| Compound | Symmetry | System | Method | Remark | Result | measured |
|---|---|---|---|---|---|---|
| trigonal BAl3P3As | P3m1, trigonal | - | MACE-MPA-0 (machine-learned potential) | - | shear modulus (Hill average) 33.03 GPa; Young's modulus (Hill average) 88.01 GPa; elastic constant C11 128.3 GPa; elastic constant C12 73.18 GPa; elastic constant C13 54.20 GPa; elastic constant C33 168.9 GPa | - |
| K2PdH6 | Fm-3m | - | WC | - | volume 14.7 Å³/atom | - |
| tetragonal LaCrCl2F4 | I4/mmm, tetragonal | FM | BLYP | - | net moment 0.38 μB/atom | - |
| orthorhombic HgCu5 | Amm2, orthorhombic | - | PBEsol+D3(BJ) | doubtful: it includes the strain energy of another functional's geometry | energy of formation 0.12 eV/atom | - |
| trigonal MgSnBr6 | P312, trigonal | - | PBE0 | - | calculated band gap 2.37 eV | - |
| cubic ScMn2 | Fd-3m, cubic | - | PET-OMat-S (machine-learned potential) | - | energy of formation -0.16 eV/atom | - |
| orthorhombic Ag3PS4 | Pmn21, orthorhombic | +4.5% [001]/[010] shear strain | HSE | - | mean distance to the nearest neighbour 2.235 Å; shortest distance from P to its first shell of neighbours 2.039 Å; longest distance from P to its first shell of neighbours 2.057 Å | - |
| monoclinic ordered WS1.5Se0.5 | Cm, monoclinic | +2.4% isotropic strain within the (100) plane | GW (G0W0@PBEsol) | - | calculated band gap 1.11 eV | - |
| trigonal NbPtSTe3 | P3m1, trigonal | - | optB88-vdW | doubtful: it includes the strain energy of another functional's geometry | energy of formation -0.44 eV/atom | - |
| Rh | Fm-3m | - | GGA-PBEsol | - | bulk modulus 297 GPa | bulk modulus 270.4 GPa (298 K, isothermal) |
| rhombohedral ZnSe | R-3m, rhombohedral | - | rMS-RPBEl | doubtful: it includes the strain energy of another functional's geometry | energy of formation -0.52 eV/atom | ZnSe (F-43m): formation enthalpy -38 kcal/mol (298 K) |
| orthorhombic BaLi4Se3 | Cmcm, orthorhombic | - | MACE-MPA-0 (machine-learned potential) | - | bulk modulus 34 GPa | - |
| monoclinic ordered Hg0.5Zn0.5Se | Cm, monoclinic | - | HSE | doubtful: it includes the strain energy of another functional's geometry | energy relative to the Cm order with 58% unlike pairs 16.25 meV/atom | - |
| rhombohedral CsCrTe2 | R3m, rhombohedral | P = 1.5 GPa | GGA-PBEsol | - | volume 29.9 Å³/atom | - |
| Ge6Si3C | R3m | - | vdW-DF | - | calculated band gap 0.00 eV | - |
| tetragonal Li2RaGeSe4 | I-42m, tetragonal | -2.4% [100] uniaxial strain | HSE | - | calculated band gap 2.46 eV | - |
| hexagonal PbAs | P63/mmc, hexagonal | - | r2SCAN+rVV10 | - | energy of formation 0.04 eV/atom | - |
| 6H-BaRuO3 | P63/mmc, hexagonal | - | SevenNet-l3i5 (machine-learned potential) | - | energy of formation -1.76 eV/atom | - |
| TaCoSi | Cmcm | - | r²SCAN | - | density 11.33 g/cm³; mean distance to the nearest neighbour 2.379 Å; lattice constant a 3.552 Å; lattice constant b 9.050 Å; lattice constant c 4.889 Å; shortest distance from Co to another atom 2.277 Å | - |
| orthorhombic FeSnPb | Ima2, orthorhombic | - | GGA-PBEsol | - | net moment 0.61 μB/atom | - |
| Ti2W5 | C2/m | +1.6% uniaxial strain along [010] | GGA-PBEsol | - | volume 15.7 Å³/atom | - |
| C11b NbSi2 | I4/mmm, tetragonal | +6.75% [100]/[001] shear strain | r²SCAN | - | mean distance to the nearest neighbour 2.610 Å; shortest distance from Nb to its first shell of neighbours 2.653 Å; longest distance from Nb to its first shell of neighbours 2.732 Å | - |
| cubic Hf4GaO8 | F-43m, cubic | - | BLYP | - | density of states within about 0.4 eV of the Fermi level 0.234 states/eV per atom | - |
| tetragonal Y2Pd3ZnSi4 | P-4m2, tetragonal | -2% isotropic strain within the (001) plane | OFR2 | - | volume 16.7 Å³/atom | - |
| rhombohedral Cs2Rb2HgSb2 | R-3m, rhombohedral | - | r²SCAN | - | mean electron mass 0.29 m_e | - |
| BaAuP | P-6m2 | - | r²SCAN | - | calculated band gap 0.00 eV | - |
| 2H-GaP | - | - | SCAN+rVV10 | - | volume 20.1 Å³/atom | GaP (F-43m): volume 20.24 Å³/atom (diffraction) |
| orthorhombic Au4Li3 | Immm, orthorhombic | - | SevenNet-l3i5 (machine-learned potential) | - | shear modulus (Hill average) 22.33 GPa; Young's modulus (Hill average) 59.96 GPa; Poisson's ratio (Hill average) 0.342; longitudinal speed of sound in a polycrystal 2.807 km/s; transverse speed of sound in a polycrystal 1.375 km/s; elastic Debye temperature 181.5 K | - |
| wurtzite ZnO | P63mc, hexagonal | -2.4% isotropic strain within the (10-10) plane | HSE | - | lattice constant c 5.110 Å; density 5.743 g/cm³; mean distance to the nearest neighbour 1.970 Å; shortest distance from O to its first shell of neighbours 1.970 Å; longest distance from O to its first shell of neighbours 1.981 Å; strain normal to the (10-10) plane 2.621 % | unstrained ZnO (P63mc): a = 3.25, c = 5.21 Å; unstrained ZnO (wurtzite, P63mc): density 5.67 g/cm³ (300 K) |
| trigonal TiWS2Se2 | P-3m1, trigonal | +1% isotropic strain within the (0001) plane | r2SCAN+D3(BJ) | - | density of states within about 0.4 eV of the Fermi level 0.265 states/eV per atom; energy relative to the unstrained cell 2.869 meV/atom; mean in-plane stress, positive in tension 2.271 GPa | - |
| orthorhombic VGe2 | Pnma, orthorhombic | - | r²SCAN | - | bulk modulus 138 GPa | - |
| K4NiPdS4 | C2/m | - | GW (G0W0@r2SCAN) | - | calculated smallest direct gap 2.231 eV | - |